Compound  Space group  Theory  Volume [Å³ per atom]  measured
Rb2Co3Pd14  R-3m  DFT-r2SCAN  17  -
Zr5Ga4  P63/mcm  DFT-r2SCAN  19  -
Cs2Si2S5  I-42m  DFT-PBE  33  -
Lu₂Au  Pnma  DFT-r2SCAN  24  -
ScVOs₂B₂  P6̄2m  DFT-r2SCAN  12  -
U₃Ni₆Si₂  Im3̄m  DFT-r2SCAN  14  -
Zn2FeO3  I-4m2  r2SCAN+U  12  -
U₄Rh₂C₃  P4/mmm  DFT-PBE  16  -
NiSi3P4  I-42m  DFT-r2SCAN  17  volume = 17.22 Å³/atom (diffraction)
α-AlF3  R-3c  DFT-r2SCAN  11  volume = 10.90 Å³/atom (diffraction)
NaIn4Br5  Pmma  r2SCAN+rVV10  30  -
BaAgTeF  P4/nmm  r2SCANh  25  -